First-principles data

RuO$_4$ [C2/c, monoclinic]; PET-MAD-S 1.6+D3(BJ) (machine-learned potential); V/N 15.2 Å3/atom
AgIn [R-3m, rhombohedral]; PET-OMat-S (machine-learned potential); relative energy vs. the P4/mmm polymorph -4.86 meV atom⁻¹
Nb$_2$Ti$_6$Si$_7$Ge [Pmmm, orthorhombic], under 6 GPa; rSCAN; calculated energy band gap 0.00 eV
monoclinic RbK₅I₆ [C2/m, monoclinic]; MACE-MPA-0+D3(BJ) (machine-learned potential); modulus of rigidity (Hill average) 6.41 GPa; E$_{VRH}$ 16.57 GPa
PbGeAs2 [P3m1]; PBE+D3(BJ); lattice parameter a 3.972 Å; cell length c 8.715 Å; ρ 5.993 g/cm³; average distance from each atom to its closest neighbor 2.535 Å
CdHg$_2$SeTe$_2$ [P3m1, trigonal]; DFT-PBEsol; formation energy from the elements -0.23 eV atom⁻¹
EuGe$_2$ [P6/mmm, hexagonal], +3% biaxial (0001) strain at constant perpendicular cell length; DFT (LDA); average distance from each atom to its closest neighbor 2.779 Å; min. Eu–1NN distance 3.245 Å; distance from europium to the furthest atom in its first coordination sphere 3.245 Å
Bi$_3$Cu$_3$Sn$_2$ [Pmm2, orthorhombic]; vdW-DF-C09 (remark: doubtful: it relaxed to a cell whose proportions differ from the given one's by over 8%); V/N 22.9 Å3/atom
ordered Sc$_{0.25}$Al$_{0.75}$N [C2/m, monoclinic]; DFT-PBE; calculated energy band gap 2.22 eV
Ta3VO10 [Amm2], +1.5% biaxial strain in the (100) plane; DFT-PBE; strain energy E$_s$ 4.442 meV atom⁻¹; ⟨σ$_∥$⟩ (tension positive) 3.077 GPa
ordered Hf$_{0.5}$Zr$_{0.5}$O$_2$ [Pc, monoclinic], -4.5% biaxial (001) strain at constant perpendicular cell length; DFT-PBEsol; calculated direct gap E$_g$,dir 4.051 eV
La$_3$AgGeS$_7$ [P6$_3$, hexagonal], ε$_{biax}$ = +2% in the (0001) plane; HSE06@PBE; calculated energy band gap 3.40 eV [measured: unstrained La3AgGeS7 (hexagonal, P63): band gap 2.5 eV]
Mg$_4$ZnCdO$_6$ [Pm, monoclinic], +1% biaxial (001) strain at constant perpendicular cell length; mBJ; calculated energy band gap 4.22 eV
GeSe, freestanding sheet; DFT (LDA); calculated direct gap E$_g$,dir 0.885 eV
WMoS$_2$Se$_2$ [P-6m2, hexagonal]; DFT-PBE; m$_h$* (harmonic average over directions) 0.738 m₀
AuYTe$_2$ [P3m1, trigonal]; DFT-r2SCAN; conduction-band effective mass 0.06 m₀
Zr$_3$Si$_3$N$_8$ [P-6, hexagonal], same cell size and shape as Ge$_3$Si$_3$N$_8$; DFT-PBE (remark: doubtful); m$_h$* (harmonic average over directions) 0.715 m₀
TaSiC$_2$ [P3m1, trigonal]; AM05; N(E) within ~0.4 eV of E$_F$ 0.313 states/eV per atom
AgAu$_5$AlSn [R3m, rhombohedral], same cell size and shape as AgCu$_5$AlSn; DFT-PBEsol; calculated energy band gap 0.00 eV
ferroelectric NaNO$_2$, -1.6% uniaxial deformation along [001]; DFT-PBEsol; strain energy E$_s$ 0.912 meV atom⁻¹; σ (uniaxial, tension positive) -1.070 GPa
Cu [Cmcm, orthorhombic]; AM05; N(E) within ~0.2 eV of E$_F$ 0.281 states/eV per atom; average Fermi velocity 9.917 10⁵ m/s
TaNbAsP [Imm2]; DFT-PBEsol; V/N 16.4 Å3/atom
Si4GeSn3 [Cm], -1.5% biaxial strain in the (001) plane; DFT-r2SCAN; N(E) within ~0.2 eV of E$_F$ 0.104 states/eV per atom; strain energy E$_s$ 4.802 meV atom⁻¹; ⟨σ$_∥$⟩ (tension positive) -1.949 GPa
monoclinic WO3 [P21/c], +3% biaxial strain in the (001) plane; DFT-PBE (remark: doubtful); m$_h$* (harmonic average over directions) 1.637 m₀
InGa$_2$AlO$_6$ [Cm, monoclinic], ε$_{biax}$ = -0.8% in the (001) plane; DFT-PBE; distance from aluminum to the furthest atom in its first coordination sphere 1.853 Å; ε$_⊥$ (normal to the (001) plane) 0.630 %
w-BN; GLLB-SC; m$_h$* (harmonic average over directions) 1.011 m₀
Ag$_2$InSn [P3m1, trigonal], ε$_{biax}$ = +0.8% in the (0001) plane; DFT-PBEsol; ⟨σ$_∥$⟩ (tension positive) 0.852 GPa
Cs2AuTiF6 [Fm-3m], at 3 GPa; WC; DOS at E$_F$ 0.575 states/eV per atom
hexagonal BaTiO$_3$, +4.5% shear, axes [0001] and [1-100]; DFT-PBE; strain energy E$_s$ 4.881 meV atom⁻¹; shearing stress (τ) 2.617 GPa
NbW6MoPt4 [Pm], -1% biaxial strain in the (010) plane; SevenNet-l3i5 (machine-learned potential); strain energy E$_s$ 3.832 meV atom⁻¹; ⟨σ$_∥$⟩ (tension positive) -3.932 GPa
ZrFe6Ge6 [P6/mmm]; DFT-PBE; N(E) within ~0.4 eV of E$_F$ 0.845 states/eV per atom; spin polarization P close to the Fermi level -19.31 %; maximum local spin moment 1.921 Bohr magnetons [measured: ordered moment 1.96 μB (for Fe, 2 K, powder neutron diffraction)]
Sn3Ge2C9 [R3m]; rev-vdW-DF2; lattice parameter a 3.009 Å; cell length c 64.19 Å; ρ 6.031 g/cm³; average distance from each atom to its closest neighbor 1.819 Å; min. Ge–1NN distance 1.894 Å; distance from germanium to the furthest atom in its first coordination sphere 1.989 Å